{"formula": "GdCrO3", "sg": "Pnma", "xc": "PBE", "shear modulus [GPa]": 89.7, "Young's modulus [GPa]": 232}
{"formula": "tungsten oxytrichloride", "sg": "P42nm", "xc": "PBE", "calculated least direct gap [eV]": 0.66}
{"formula": "inverse spinel cobalt ferrite", "sg": "Imma", "xc": "HSE06", "band gap by HSE06 [eV]": 2.04}
{"formula": "Rh2IrPt6B", "sg": "R3m", "xc": "r2SCAN", "density [g/cm³]": 18.67, "energy above competing phases [meV/atom]": 23, "cohesive energy [eV/atom]": 5.91, "states at Fermi level [per eV per atom]": 1.39}
{"formula": "Na3MnThCl9", "sg": "R-3", "xc": "r2SCAN+U+rVV10", "density [g/cm³]": 3.13, "energy above competing phases [meV/atom]": 23}
{"formula": "EuThF6", "sg": "P-6m2", "xc": "r2SCAN+U, with Eu²⁺ and U = 5 eV", "band gap with the 4f electrons by r2SCAN+U [eV]": 0.92}
{"formula": "HgMnO3", "sg": "R-3c", "xc": "r2SCAN+U", "density [g/cm³]": 9.39, "energy above competing phases [meV/atom]": 134}
{"formula": "BaZnS2", "sg": "Pnma", "xc": "r2SCAN", "volume [Å³/atom]": 24.9}
{"formula": "lithium tungstate-IV", "sg": "C2/c", "xc": "HSE06", "calculated band gap [eV]": 5.25, "observed": "Li2WO4 (R-3): optical gap = 4.1 eV (direct-transition Tauc fit, Kubelka-Munk Tauc plot)"}
{"formula": "La2CrO5", "sg": "Pnma", "xc": "r2SCAN+U", "net moment [μB/atom]": 0.00}
{"formula": "K2Co2Sb2Cl", "sg": "I4/mmm", "xc": "r2SCAN", "volume [Å³/atom]": 24.6}
{"formula": "KLiS", "sg": "P63/mmc", "xc": "r2SCAN", "net moment [μB/atom]": 0.00}
{"formula": "KF", "sg": "Fm-3m", "xc": "PBE", "volume [Å³/atom]": 19.9, "observed": "volume = 19.11 Å³/atom (diffraction)"}
{"formula": "LiYb2Cl5", "sg": "C2/c", "xc": "r2SCAN", "volume [Å³/atom]": 21.8}
{"formula": "CaYMn4Ge4", "sg": "P4/mmm", "xc": "r2SCAN", "largest atomic moment [μB]": 3.57, "magnetisation [T]": 0.00, "size of the spin polarisation at Fermi level [%]": 0.0, "lead of parallel spins over the best other order [meV per magnetic atom]": -120}
{"formula": "Ca7As3", "sg": "P63mc", "xc": "PBE", "net moment [μB/atom]": 0.30}